DFT results

r²SCAN+D3(BJ)-ATM predicts that BaAs2Bi [C2/m] has an average volume per atom of 31.2 A^3/atom.
SevenNet-0 (machine-learned potential) predicts that tetragonal K3O4Br [I4/mmm] has an E_f of -1.10 eV per atom.
RS-DDH predicts that rhombohedral CsBrF2 [R-3m] (-1.5% biaxial strain in the (0001) plane) has a calculated energy band gap of 6.71 eV.
r²SCAN gives Pd5AuAg2 [P2/m] a ρ of 12.45 g/cc, a mean NN distance of 2.801 angstrom, a lattice parameter along the a axis of 4.866 angstrom, a b-axis length of 2.804 angstrom, a c-axis lattice parameter of 9.371 angstrom and a β angle of the conventional unit cell of 99.71 °.
HSE gives ScAgSn [P-6m2] an average volume per atom of 21.0 A^3/atom. Experimentally, ScAgSn (P-62m) has a volume of 20.94 Å³/atom (293 K, diffraction).
PET-OMAD-S (machine-learned potential) predicts that orthorhombic RuPdCuGa [Pmmm] has a bulk elastic modulus of 189 GPa.
GGA-PBEsol gives rhombohedral ordered PbS0.2Te0.8 [R3m] (remark: doubtful: the gap is so narrow that the bands may be inverted) an effective mass of electrons of 0.35 m_0.
r²SCAN predicts that tetragonal SrRh2As2 [I4/mmm] (+2.4% uniaxial strain along [001]) has an electronic DOS in a window of about ±0.2 eV centered on the Fermi energy of 0.561 states/eV per atom, a total energy per atom referenced to zero strain of 1.673 meV per atom and a longitudinal stress in uniaxial tension (+) or compression (−) of 1.360 GPa.
r²SCAN gives V3Te4 [P63/m] an electronic DOS in a window of about ±0.4 eV centered on the Fermi energy of 0.624 states/eV per atom.
WC gives Ti2CS [R3m] an E_f of -1.34 eV per atom.
TM predicts that BaSrMg4 [Imm2] (on the lattice of BaSrAl4) has an electronic DOS in a window of about ±0.2 eV centered on the Fermi energy of 0.773 states/eV per atom.
TPSSh predicts that monoclinic OsHBr6 [C2/m] has a maximum site-projected spin moment of 1.842 μ_B.
HSE gives orthorhombic CsTlGeCl5Br [Imm2] a calculated direct band gap of 3.142 eV.
HSE predicts that rhombohedral Ba2AuO2Cl [R-3m] (+1% biaxial strain in the (11-20) plane) has a calculated energy band gap of 3.58 eV.
MS0 predicts that Mg3BN3 [P4/mmm] (+2.4% uniaxial strain along [001]) has an average volume per atom of 10.8 A^3/atom. Experimentally, unstrained Mg3BN3 (P63/mmc) has a volume of 12.46 Å³/atom (diffraction).
r²SCAN predicts that orthorhombic Zn3Ag [Cmmm] (on the lattice of Cd3Ag) (remark: without LO-TO splitting) has a top zone-centre optical mode of 71 1/cm.
r²SCAN predicts that hexagonal MnCuGa [P6_3/mmc] (+1.6% biaxial strain in the (11-20) plane) has an electronic DOS in a window of about ±0.2 eV centered on the Fermi energy of 0.487 states/eV per atom, a spin polarization near the Fermi level of -54.57 %, a maximum site-projected spin moment of 3.869 μ_B, a total energy per atom referenced to zero strain of 4.544 meV per atom and a half-trace of the in-plane stress tensor (compression negative) of 3.060 GPa.
GGA-PBEsol predicts that AlCd [P-3m1] (4 + 4 superlattice) has an average volume per atom of 19.0 A^3/atom.
rMS-RPBEl predicts that ZnAu3 [Pm-3m] has an E_f of -0.15 eV per atom.
r²SCAN gives AuAl [P4/nmm] an average volume per atom of 16.7 A^3/atom.
GGA-PBEsol predicts that moissanite-6H (SiC) (+1% biaxial strain in the (10-10) plane) has an average volume per atom of 10.5 A^3/atom. Experimentally, unstrained SiC (6-layer polytype, P63mc) has a volume of 10.36 Å³/atom (diffraction).
MACE-MPA-0 (machine-learned potential) predicts that tetragonal MoAl2 [P4/mmm] has an E_f of -0.06 eV per atom.
GGA-PBEsol gives orthorhombic SrAgZn2Ga [Imm2] an E_f of -0.27 eV per atom.
r²SCAN gives cubic Zr3Sn [Pm-3m] a lattice parameter along the a axis of 4.467 angstrom, a ρ of 7.309 g/cc, a mean NN distance of 3.159 angstrom and an average distance between Zr and its 12 nearest neighbours of 3.159 angstrom.